Computed values

- Co<sub>6</sub>PtNi (C2/m), ε = +2.4% along [100], all other strain components zero: EAM (force field) strain-induced change in total energy 5.095 meV atom⁻¹, uniaxial stress (tension positive) 5.796 GPa
- Hf<sub>2</sub>Cu<sub>2</sub>GeSiSb<sub>2</sub> (P-4m2): r2SCAN density of states within about 0.2 eV of the Fermi energy 0.188 states/eV per atom, Hill shear modulus 53.80 GPa, Young's modulus (Voigt–Reuss–Hill average) 138.8 GPa, c<sub>11</sub> 194.7 GPa, c<sub>12</sub> 81.42 GPa, c<sub>13</sub> 81.96 GPa
- W3MoS8 (Imm2): GFN1-xTB (tight binding) (remark: doubtful: it relaxed to a cell whose proportions differ from the given one's by over 8%) calculated minimum direct band gap 1.603 eV; vs experiment: Mo0.25W0.75S2 (alloy, P63/mmc): optical gap 1.9 eV (1 layer, reflectance contrast at room temperature)
- Pb<sub>3</sub>ZnSSe<sub>3</sub> (Amm2): PBEsol (remark: doubtful: the gap is so narrow that the bands may be inverted) conduction-band effective mass 0.16 m_0
- MnZn<sub>2</sub>InN (P4/mmm): MACE-MPA-0 (machine-learned potential) bulk modulus B<sub>0</sub> 87 GPa
- Cs2NiF5 (P4/mmm): HSE06 (remark: doubtful) hole eff. mass (directional harmonic avg.) 1.655 m_0
- Hf<sub>2</sub>Pd<sub>3</sub>Au<sub>4</sub> (C2/m), ε = +2.4% along [010], all other strain components zero: HSE06 density of states within about 0.2 eV of the Fermi energy 0.259 states/eV per atom, strain-induced change in total energy 6.806 meV atom⁻¹, uniaxial stress (tension positive) 5.093 GPa
- Sc<sub>2</sub>O (P-3m1): r2SCAN bulk modulus B<sub>0</sub> 112 GPa
- CrRu<sub>2</sub>Ir<sub>6</sub> (C2/m): PBEsol+DMFT largest long-lived d-shell local moment in the paramagnetic state 0.394 μB, largest instantaneous d-shell magnetic moment 2.086 μB, quasiparticle mass renormalization 1.122
- Zr<sub>3</sub>O (P6<sub>3</sub>22): LDA density of states within about 0.2 eV of the Fermi energy 0.751 states/eV per atom
- Cd<sub>2</sub>Al<sub>2</sub>Te<sub>5</sub> (P-3m1): MACE-MPA-0+D3(BJ) (machine-learned potential) (remark: without LO-TO splitting) top zone-centre optical mode 343 1/cm
- Mg<sub>3</sub>Cd<sub>2</sub>HgSe<sub>6</sub> (P3m1): PBEsol cell volume per atom 27.3 Å³/atom